NiAg3 (space group Pm-3m) | GGA-PBEsol (remark: doubtful) | density of states within about 0.2 eV of the Fermi level 0.618 states/eV per atom
Pb4SSe3 (space group P4/mmm) | PET-OMat-S (machine-learned potential) | lowest optical phonon at the zone centre (negative if imaginary) -42.21 cm⁻¹
AlSb, on the lattice of GaSb | GGA-PBE (remark: without LO-TO splitting) | highest zone-center phonon frequency 306 cm-1; vs experiment: unstrained AlSb (F-43m): highest zone-centre phonon = 319 cm⁻¹ (infrared reststrahlen reflectivity)
1T-SnSe2, +2% biaxial strain in the (0001) plane, other dimensions held | r²SCAN+rVV10 | theoretical band gap 0.83 eV; vs experiment: unstrained SnSe2 (P-3m1): band gap = 1.0 eV
LaZn3Si2 (space group P6/mmm) | GGA-PBE | bulk modulus 76 GPa
TaVO5 (space group I4mm) | GGA-PBEsol (remark: doubtful: the gap is so narrow that the bands may be crossed or inverted) | theoretical smallest direct gap 0.128 eV
ZrTi3O8 (space group C222), -1.2% biaxial strain in the (100) plane | PET-OMat-S (machine-learned potential) | volume 12.3 Å³/atom
SnO2 (space group P6422) | AM05 | theoretical smallest direct gap 2.117 eV; vs experiment: SnO2 (rutile, P42/mnm): band gap = 3.59 eV (direct forbidden)